DFT results

## hexagonal CuSc4C2S in P-6m2
hybrid DFT (HSE06) results
remark: doubtful: it includes the strain energy of another functional's geometry
enthalpy of formation: -0.9 eV atom⁻¹

## tetragonal SNF in P-421c
HSE06+D3(BJ) results
cell volume per atom: 15 Å3/atom

## monoclinic Ca4YScSe6 in C2/m
r2SCAN+SOC results
mean density of states in a window of roughly ±0.4 eV centred on E_F: 0.379 states/eV per atom

## NaAgZnSnS4 in I-4
vdW-DF-cx results
energy of mixing ΔE_mix (reference states: Ag2ZnSnS4 and Na2ZnSnS4, both in space group I-42m): 2.602 meV atom⁻¹

## monoclinic Mg2Zn2OTe3 in Cm
DFT (r2SCAN) results
average of the 4 shortest interatomic distances from the O site: 2.147 Å

## orthorhombic ordered K2Si0.5Ge0.5P2 in I222, [001] axis strained uniaxially by -1%
DFT-PBEsol results
strain-induced change in total energy: 0.355 meV atom⁻¹
applied uniaxial stress (σ > 0 for tension): -0.423 GPa

## monoclinic K2HSCl in P21/m
PET-MAD-S 1.6 (machine-learned potential) results
K_0: 17 GPa

## 2H-WSe2 in P63/mmc
DFT (LDA) results
calculated electronic band gap: 0.8 eV
measured: band gap 1.2 eV (2H)